Cs2AgFeCl6 (Fm-3m): calculated and measured properties

Band gap. Experiment gives 1.6 eV (cubic double perovskite, UV-Vis diffuse reflectance) and 1.55 eV. Calculations give 0.76 eV with r2SCAN, 2.17 eV with HSE06 and 1.18 eV with r2SCAN+U+rVV10.